DFT results

Q: What does r2SCAN give for tetragonal Lu5As3P [P4/nmm]?
A: The formation energy is -1.46 eV per atom.

Task: estimate the r2SCAN+D4 result for triclinic SiOCl2 [P-1].
Answer: formation energy -2.06 eV per atom

Task: estimate the PBEsol result for cubic titanium monoantimonide [P213].
Answer: formation energy -0.57 eV per atom
As measured, TiSb (P63/mmc) has a formation enthalpy of -127 kJ/mol (give or take 0.025, at 298 K, by direct synthesis calorimetry).

Task: estimate the r2SCAN result for Ag6HgO8 [Fm-3m].
Answer: formation energy -0.14 eV per atom

Task: estimate the r2SCAN result for La3MnN4H [I4/mcm].
Answer: formation energy -1.21 eV per atom

Task: estimate the r2SCAN result for trigonal Mo2RuH2 [P3m1].
Answer: formation energy 0.00 eV per atom

Q: What does r2SCAN give for orthorhombic barium zirconate [Pnma]?
A: The formation energy is -3.43 eV per atom.
In experiments on BaZrO3 (Pm-3m), the formation enthalpy is -1780 kJ/mol, or -3.689 eV/atom (298 K, Barin's thermochemical tables).

Q: What does r2SCAN give for triclinic BeAl2TiO6 [P-1]?
A: The formation energy is -3.23 eV per atom.